- alpha-mercury(II) sulfide: PBE+D3(BJ) stiffness matrix element C13 15.53 GPa, stiffness matrix element C33 47.74 GPa, stiffness matrix element C44 19.07 GPa, ν (Hill average) 0.238 [measured: C13 = 8.66 GPa (α (cinnabar), single crystal, constant electric field), C33 = 48.6 GPa (α, 300 K), C44 = 21.4 GPa (α (cinnabar), single crystal, constant electric field)]
- ordered ZnS₀.₈Te₀.₂ (#160): Stillinger-Weber (force field) mean atomic volume 22 Å^3/atom
- AlB₂As₃ (#156), ε_biax = +1.6% in the (0001) plane, all other strains zero: rVV10 average nearest-neighbor distance 2.235 Å, minimum first-shell distance around Al 2.545 Å, maximum distance from Al to its first-shell neighbors 2.697 Å
- Fe5Co3 (Im-3m), -3% biaxial strain in the (111) plane: PBEsol cell parameter a 5.533 Å, theoretical density 8.956 g/cm3, average nearest-neighbor distance 2.368 Å, minimum first-shell distance around Fe 2.368 Å, maximum distance from Fe to its first-shell neighbors 2.478 Å, strain along the (111) plane normal 2.115 %
- Tl2As2SnS6 (P-3), -2.4% biaxial strain in the (0001) plane: r2SCAN cell parameter a 6.554 Å, lattice constant c 7.476 Å, theoretical density 5.193 g/cm3, average nearest-neighbor distance 2.432 Å, minimum first-shell distance around S 2.242 Å, maximum distance from S to its first-shell neighbors 2.242 Å [measured: unstrained Tl2As2SnS6 (P-3): a = 6.68, c = 7.164 Å; unstrained Tl2As2SnS6 (erniggliite, P-3): density = 5.24 g/cm³ (X-ray density)]
- La₂Y₂N₃F₃ (#6): r2SCAN theoretical E_gap 1.6 eV
- SnGeTe2, sheet: revPBE theoretical E_gap 0.7 eV
- PbGe2C (P3m1), at 2 GPa: rev-vdW-DF2 mean atomic volume 19 Å^3/atom
- ordered Hf₀.₅Zr₀.₅Se₂, ultrathin sheet, ε_xx = +3%, other strain components zero, x ∥ shortest lattice vector: rVV10 valence band maximum below the vacuum level 5.5 eV
- ordered AlAs₀.₅Sb₀.₅ (#115): PBE aggregate shear-wave velocity V_S 2.934 km s⁻¹, θ_D from the mean sound velocity 324.6 K
- ScVC2 (R-3m): PBEsol (remark: doubtful: it includes the strain energy of another functional's geometry) formation energy -0.5 eV/atom
- antifluorite Mg2Ge (Fm-3m): PBEsol incompressibility 53 GPa [measured: bulk modulus = 54.6 GPa (Voigt average from measured stiffnesses)]
- Pb4TeSe3 (Pm-3m), -3.6% uniaxial strain along [111]: PET-MAD-S 1.6 (machine-learned potential) mean atomic volume 31 Å^3/atom
- Sc₂MnS₄Cl₂ (#139): LDA mean atomic volume 26 Å^3/atom
- YMn2O4 (C2/c): SevenNet-0 (machine-learned potential) (remark: not the ground state) mean atomic volume 13 Å^3/atom
- Na₄HgTl₃ (#115): PBEsol (remark: doubtful) D(E) averaged from about 0.2 eV below to about 0.2 eV above E_F 0.230 states/eV per atom